First-principles data

GeSc2Te4 (R-3m) by r²SCAN+rVV10 → softest optical mode frequency at q = 0 (negative if unstable) 44.30 1/cm
AlSnTe3 (#162), +1% biaxial strain in the (0001) plane by LDA → cell volume per atom 30.9 A^3/atom
post-perovskite magnesium metagermanate (#63) by r²SCAN (remark: without LO-TO splitting) → highest phonon wavenumber at q = 0 (without LO–TO splitting) 755 1/cm [measured: MgGeO3 (R-3): highest zone-centre phonon 719 cm⁻¹ (powder, 293 K, Raman spectroscopy)]
AlGaSb2O8 (#3), -0.5% biaxial strain in the (001) plane by PBEsol → softest optical mode frequency at q = 0 (negative if unstable) 167.9 1/cm, mean electronic dielectric constant ε∞ 4.440, n∞ (orientational average) 2.107
YAuAgMg (F-43m) by r²SCAN-L → formation energy -0.51 eV atom⁻¹
Ti2Rh (#139) by WC+SOC → density of states within about 0.2 eV of the Fermi energy 0.502 states/eV per atom, average vF 3.896 10⁵ m/s
BaAu2Sn2 (#139), +3% shear strain between [110] and [001] by r²SCAN → mean distance to the closest neighbouring atom 2.967 Å, shortest bond length from Sn to its first coordination sphere 2.810 Å, maximum first-shell bond length around tin 2.838 Å
PN (phosphorus mononitride) (#12) by DD-r²SCANH → calculated bandgap 3.03 eV
Ta2WTi (#225) by HSE06 (remark: doubtful) → average vF 5.377 10⁵ m/s
In3GaTeS3 (#6), +1.5% biaxial strain in the (001) plane by PBEsol → cell volume per atom 25.0 A^3/atom
MnCo5Ni2 (#139), on the lattice of MnCo5Pt2 by PBEsol → density of states within about 0.2 eV of the Fermi energy 1.140 states/eV per atom, spin polarization around the Fermi energy -56.77 %, max. atomic spin moment ms 3.089 μB
LuMo5 (P4/mmm), +1% uniaxial strain along [100], other dimensions held by r²SCAN (remark: without LO-TO splitting) → highest phonon wavenumber at q = 0 (without LO–TO splitting) 262 1/cm
Pb6SSeTe4 (#156) by rVV10 → cell volume per atom 33.4 A^3/atom
ZrCoNiSi2 (#119), +1% uniaxial strain along [001] by HISS → cell volume per atom 13.6 A^3/atom
ScNi5 (#216), +0.8% biaxial strain in the (111) plane by PET-OMAD-S (machine-learned potential) (remark: without LO-TO splitting) → highest phonon wavenumber at q = 0 (without LO–TO splitting) 405 1/cm
WNbS2Se2 (R3m) by r²SCAN+rVV10 → formation energy -0.95 eV atom⁻¹
In2GaAlP3Sb (#8) by PBE0 → calculated minimum direct band gap 1.524 eV
B2Cl3I3 (P-6), at 1.5 GPa by HSE06+D3 (remark: without LO-TO splitting) → highest phonon wavenumber at q = 0 (without LO–TO splitting) 948 1/cm
RbK2NaI4 (P2/m) by TM → CBM effective mass 0.33 m_e
FeAl (iron monoaluminide) (#74), +3% biaxial strain in the (001) plane, other dimensions held by PBEsol → density of states within about 0.2 eV of the Fermi energy 0.757 states/eV per atom, average vF 3.130 10⁵ m/s, spin polarization around the Fermi energy -42.40 %, max. atomic spin moment ms 1.999 μB, E(ε) − E(0) 21.42 meV per atom, mean in-plane stress σ∥ (positive = tensile) 8.737 GPa [measured: unstrained FeAl (Pm-3m): ordered moment 0 μB (for Fe)]
Mg5CdO6 (#187) by LDA+U → cell volume per atom 11.6 A^3/atom
2H-barium nickelate (#194), -1% uniaxial strain along [0001] by r²SCAN → softest optical mode frequency at q = 0 (negative if unstable) 43.16 1/cm
TiNbVBi (#139), +1% biaxial strain in the (100) plane by PBEsol → density of states within about 0.2 eV of the Fermi energy 0.749 states/eV per atom, E(ε) − E(0) 2.407 meV per atom, mean in-plane stress σ∥ (positive = tensile) 2.135 GPa
B5N3PAs (#44), +1.5% shear strain between [001] and [100] by GFN1-xTB (tight binding) → calculated minimum direct band gap 2.898 eV
YSc2Al2N5 (#139) by LAK (remark: doubtful: it includes the strain energy of another functional's geometry) → formation energy -1.45 eV atom⁻¹
CsRbBr2F2 (I4mm), at 3 GPa by optPBE-vdW → calculated minimum direct band gap 2.338 eV
Cs2KRbSe2 (#115) by HSE06 → maximum zone-centre vibrational frequency of the computational cell 106.4 1/cm
NaKTe (#216) by PET-MAD-S 1.6 (machine-learned potential) (remark: without LO-TO splitting) → highest phonon wavenumber at q = 0 (without LO–TO splitting) 139 1/cm
CoRh2Pt (I-4m2) by rMS-RPBEl → total magnetic moment per atom 0.64 μ_B/atom
Ga3AlP2Sb2 (R3m), -1.2% uniaxial strain along [11-20] by r²SCAN → E(ε) − E(0) 0.948 meV per atom, uniaxial stress σ (positive in tension) -1.106 GPa
TiIrAgCu (F-43m) by HSE12s → cell volume per atom 14.6 A^3/atom
Ba2PbV6O18 (#21) by r²SCAN (remark: doubtful) → direction-averaged hole mass mh (harmonic mean) 3.600 m_e